{"compound": "monoclinic KCaCuMg2V3O12", "space_group": "C2/c, #15", "method": "r²SCAN+U", "D_calc [g cm⁻³]": 3.45}
{"compound": "schafarzikite-type CoAs2O4", "method": "r²SCAN+U", "D_calc [g cm⁻³]": 4.56, "formation energy ΔEcp relative to the most competing phases [meV atom⁻¹]": -13}
{"compound": "tetragonal K2Ga3 (102)", "space_group": "I4/mmm, #139", "method": "DFT-r2SCAN", "remark": "perhaps lowered by a distortion", "surface formation energy [J/m2]": 0.41}
{"compound": "orthorhombic vanadium hemicarbide", "space_group": "Pbcn, #60", "method": "DFT-r2SCAN", "enthalpy of formation [eV per atom]": -0.56, "experiment": "V2C (phase not stated): formation enthalpy = -147.5 kJ/mol (298 K)"}
{"compound": "Ba2CaRh", "space_group": "Immm", "method": "DFT-r2SCAN", "net magnetization [μB/atom]": 0.00}
{"compound": "trigonal MgGeTeO6", "space_group": "P-31c, #163", "method": "DFT-r2SCAN", "net magnetization [μB/atom]": 0.00}
{"compound": "orthorhombic CsYBeTe3", "space_group": "Cmcm, #63", "method": "r²SCAN+rVV10", "enthalpy of formation [eV per atom]": -1.25}
{"compound": "tetragonal MnAl3 (100)", "space_group": "P42/mnm, #136", "method": "DFT-r2SCAN", "surface formation energy [J/m2]": 1.56}
{"compound": "orthorhombic Co3Al2Ge2", "space_group": "Immm, #71", "method": "PBEsol+DMFT at 600 K with a fixed double counting", "smaller of the magnetic-ion shares of the valence and conduction band edge states in DMFT, taken as 0 when no gap exists or a wide band sets it [%]": 0.00}
{"compound": "Li2HfWO6", "space_group": "R3", "method": "DFT-r2SCAN", "net magnetization [μB/atom]": 0.00}
{"compound": "Ni3Sb2Te2", "space_group": "Cm", "method": "DFT-PBEsol", "enthalpy of formation [eV per atom]": -0.26}
{"compound": "triclinic Li8Fe4O11", "space_group": "P1, #1", "method": "r²SCAN+U", "bulk modulus [GPa]": 99}
{"compound": "K2NiF4-type potassium tetrafluorocobaltate(II)", "method": "DFT-r2SCAN", "cell volume per atom [Å^3/atom]": 15.3}
{"compound": "rocksalt thorium monosulphide", "system": "compare: mixture", "method": "DFT-PBEsol", "V_PBEsol [Å^3/atom]": 22.59, "E_f (PBEsol) [eV per atom]": -1.956, "experiment": "volume = 22.80 Å³/atom (diffraction), formation enthalpy = -395.4 kJ/mol, or -2.049 eV/atom (298.15 K)"}
{"compound": "cubic Mn2RuSi", "space_group": "F-43m, #216", "method": "DFT-r2SCAN", "largest atomic magnetic moment [μ_B]": 3.38, "magnetization [T]": 0.00, "magnitude of the spin polarisation P at the Fermi energy [%]": 0.00, "energy change from FM to the most stable non-FM ordering [meV per magnetic atom]": -168}
{"compound": "TlCu2Se2S", "space_group": "Cmc21", "method": "DFT-r2SCAN", "shear elastic modulus [GPa]": 19, "elastic modulus (E) [GPa]": 52.6}